DFT results

[GGA-PBEsol] monoclinic NaS₂Sb (C2/c, no. 15), (001)-oriented surface, 14.2-Å-thick slab: theoretical lowest direct band-gap energy E_dir = 0.384 eV [measured: NaS2Sb (alloy, Fm-3m): smallest direct gap = 2.0 eV (film, optical absorption)]
[optB88-vdW] ordered Hf₀.₅Zr₀.₅SnS₄, thin film exposing the (100) face, around 12 Å in thickness: theoretical lowest direct band-gap energy E_dir = 0.443 eV
[HSE06] AsKO₆Se (P312, no. 149), (112̄0)-oriented surface, 9.7-Å-thick slab: theoretical lowest direct band-gap energy E_dir = 4.243 eV
[GGA-PBEsol] Rb5H3Cl2 (C2/m): theoretical lowest direct band-gap energy E_dir = 3.242 eV